First-principles data

Experiment gives PuSi (Pnma) a saturation moment per atom of 0.165 μB (saturation magnetisation).
Task: estimate the r2SCAN meta-GGA result for PuSi (space group Pm-3m).
Answer: magnetic moment per atom 2.70 μB per atom

Task: estimate the DFT (PBEsol) result for AlFe2Hf (space group P4/mmm) (P4/mmm ordering, 33% unlike pairs).
Answer: magnetic moment per atom 0.12 μB per atom

Task: estimate the DFT (PBEsol) result for Ag2Ni3Rh (space group Amm2).
Answer: magnetic moment per atom 0.39 μB per atom

Q: What does HSE06 hybrid DFT give for GaVZn (space group P63/mmc)?
A: The magnetic moment per atom is 0.72 μB per atom.

Task: estimate the DFT (PBEsol) result for CaLa2O6Rh (space group R-3) ((0001) plane strained biaxially by -2.25%, remaining dimensions unchanged).
Answer: magnetic moment per atom 0.10 μB per atom

Q: What does PBEsol+SOC give for MnTe (space group I-4m2)?
A: The magnetic moment per atom is 0.00 μB per atom.

Q: What does rMGGAC give for ordered Fe3Si0.5Ge0.5 (space group P4/mmm) (ferromagnetic (100) sheets with alternating magnetization)?
A: The magnetic moment per atom is 0.07 μB per atom.

Task: estimate the r2SCAN meta-GGA result for AlC2Cr2Ti (space group P63/mmc) (under 20 GPa).
Answer: magnetic moment per atom 0.39 μB per atom

Q: What does HSE06 hybrid DFT give for corundum-type V2O3 (space group R-3c) (at 3 GPa)?
A: The magnetic moment per atom is 0.80 μB per atom.

Q: What does DFT (PBEsol) give for CNaO5Pu (space group P63/mmc) (ε_biax = +1.2% in the (11-20) plane)?
A: The magnetic moment per atom is 0.38 μB per atom.

Q: What does r2SCAN meta-GGA give for LaMnO6Sb (space group P312) (under 9 GPa)?
A: The magnetic moment per atom is 0.33 μB per atom.

Q: What does HSE06 hybrid DFT give for Ag3Al4Co2In (space group Amm2)?
A: The magnetic moment per atom is 0.14 μB per atom.

Task: estimate the HSE06 hybrid DFT result for Fe2O9Sr3Zr (space group P4/mmm).
Answer: magnetic moment per atom 0.53 μB per atom

Q: What does HSE06 hybrid DFT give for CoF4Rb2 (space group I4/mmm) (uniaxial strain ∥ [110]: +1%)?
A: The magnetic moment per atom is 0.43 μB per atom.

Task: estimate the r2SCAN meta-GGA result for FePdS2 (space group P-6m2) (under 16 GPa) (remark: doubtful).
Answer: magnetic moment per atom 0.57 μB per atom

Q: What does TM give for Ag3Cr (space group Pm-3m)?
A: The magnetic moment per atom is 1.13 μB per atom.

Task: estimate the HSE06 hybrid DFT result for Cl6InKTiTl (space group R3).
Answer: magnetic moment per atom 0.10 μB per atom

Q: What does r2SCAN meta-GGA give for CrMn3Mo4 (space group P4/mmm) (remark: doubtful)?
A: The magnetic moment per atom is 0.59 μB per atom.

Task: estimate the r2SCAN meta-GGA result for Co5Pd (space group P-3m1).
Answer: magnetic moment per atom 1.61 μB per atom

Q: What does DFT (PBEsol) give for CuF2 (space group P42/mnm) (remark: not the ground state)?
A: The magnetic moment per atom is 0.00 μB per atom.

Q: What does DFT-LDA give for Al6Cr6Mn (space group Immm) (remark: doubtful)?
A: The magnetic moment per atom is 0.25 μB per atom.

Q: What does DFT (PBEsol) give for MnPd2Al4 (space group R-3m) (spins ferromagnetic)?
A: The magnetic moment per atom is 0.27 μB per atom.

Task: estimate the PBE0 result for CrS3Si (space group R-3) (remark: not the ground state).
Answer: magnetic moment per atom 0.60 μB per atom

Q: What does r2SCAN meta-GGA give for CrN6NbW4 (space group P-6m2) (ferromagnetic (10-10) sheets with alternating magnetization)?
A: The magnetic moment per atom is 0.00 μB per atom.

Task: estimate the LAK result for Sr2NiReO6 (space group Fm-3m).
Answer: magnetic moment per atom 0.30 μB per atom

Task: estimate the r2SCAN meta-GGA result for SrMnSn (space group P4/nmm).
Answer: magnetic moment per atom 0.00 μB per atom

Task: estimate the HSE06 hybrid DFT result for Co3Ni4RuSi4 (space group Pm).
Answer: magnetic moment per atom 0.42 μB per atom

Q: What does HSE06 hybrid DFT give for AlFeRu2 (space group Fm-3m) (ε_biax = -0.8% in the (110) plane) (remark: not the ground state)?
A: The magnetic moment per atom is 0.80 μB per atom.

Q: What does DFT-LDA give for PtSe6SnV (space group P3m1)?
A: The magnetic moment per atom is 0.14 μB per atom.

Task: estimate the r2SCAN meta-GGA result for CrMnPt6 (space group P4/mmm) (ε_biax = +2% in the (110) plane).
Answer: magnetic moment per atom 0.96 μB per atom

Q: What does DFT (PBEsol) give for Cd2Fe3Sn (space group P4/mmm) (using the Fe3GaCd2 cell parameters)?
A: The magnetic moment per atom is 1.10 μB per atom.

Q: What does DFT-LDA give for EuIrPb (space group P4/nmm) (under 4 GPa)?
A: The magnetic moment per atom is 2.27 μB per atom.